First-principles data

HSE run on Ge₂SeTe, two-dimensional (2D) nanosheet, uniaxially strained by -1.5% along a shortest lattice vector (remark: doubtful) finished: IP = 4.14 eV
HSE run on InGa₂Sb₃As₆ in #156 finished: computed bandgap energy = 0.00 eV
HSE06+D3(BJ) run on C₈H₈OS₂ in #2, biaxially strained by +1% in the (001) plane finished: electron effective mass = 4.37 m₀
EAM (force field) run on MoPt₅Cu₄ in #123 finished: single-crystal elastic constant C44 = 76.88 GPa, Hill-averaged Poisson ratio = 0.383, longitudinal sound speed in the polycrystalline material = 3.984 km s⁻¹, isotropic aggregate VS = 1.738 km s⁻¹, Debye temperature (elastic) = 245.9 K
rev-vdW-DF2 run on InSbSSe₂ in #156 finished: formation energy from the elements = -0.43 eV/atom
GGA-PBEsol run on Cd3Zn4SSe6 in Cm, -0.75% uniaxial strain along [010] finished: directionally averaged hole effective mass (harmonic mean) = 0.201 m₀, energy relative to the unstrained structure = 0.321 meV/atom, σ (uniaxial, tension positive) = -0.469 GPa
r2SCAN-L run on Mn5Ir in Amm2 (remark: doubtful: it includes the strain energy of another functional's geometry) finished: formation energy from the elements = 0.05 eV/atom
GFN1-xTB (tight binding) run on Ga4SbAs3 in Cm, +3% uniaxial strain along [001] finished: volume = 25.6 Å³/atom
TPSS run on K2Li3Br5 in C2/m finished: computed bandgap energy = 4.87 eV
r²SCAN run on Ge₉Sn in #82, biaxially strained by -1.6% in the (001) plane finished: computed bandgap energy = 0.23 eV; vs expt.: Ge0.9Sn0.1 (alloy, Fd-3m): smallest direct gap = 0.53 eV (film, 59 nm, 82 K, photovoltage spectroscopy)
vdW-DF-cx run on ZrNi₂Si₃ in #139 finished: computed bandgap energy = 0.00 eV
LAK run on K2CaBr4 in I4/mmm, on the lattice of Rb2CaBr4 finished: computed bandgap energy = 4.42 eV
GGA-PBEsol run on Cd2TaN3 in C2/m, +1.6% uniaxial strain along [100] finished: computed bandgap energy = 1.16 eV
rSCAN run on AgCu₂Al in #6, -1.2% strain applied along the [010] axis finished: N(E) within ~0.2 eV of EF = 0.264 states/eV per atom
HSE06+D3 run on C₁₀H₇Sb₃ in #2 finished: computed bandgap energy = 1.48 eV
optPBE-vdW run on Ca₄Ir₂Pt₂AlGa in #5 finished: N(E) within ~0.2 eV of EF = 0.454 states/eV per atom
HSE run on Ca₂OsBiO₆ in #148 finished: volume = 13.8 Å³/atom
PET-OMat-S (machine-learned potential) run on Mo₂CrRuN₄ in #156, P3m1 configuration, 9% heteroatomic pairs finished: relative energy vs. the P3̄m1 ordering with 18% heteroatomic pairs = 75.51 meV/atom
GGA-PBEsol run on AlHf2NbO8 in I-4m2 finished: electron effective mass = 1.20 m₀
M06-SX run on SiC in P-4m2, +1% biaxial strain in the (001) plane finished: N(E) within ~0.2 eV of EF = 0.169 states/eV per atom
BLYP run on W₂Ru₇Co in #156 finished: computed bandgap energy = 0.00 eV
LDA+U run on CrMoO3 in R-3c finished: magnetic moment = 1.20 μB/atom
GGA-PBEsol run on Ca₂Au₄Zn₃Ga in #115, -4.5% strain applied along the [110] axis finished: computed bandgap energy = 0.00 eV
WC run on Pd2NiSn4 in C2/m finished: N(E) within ~0.2 eV of EF = 0.399 states/eV per atom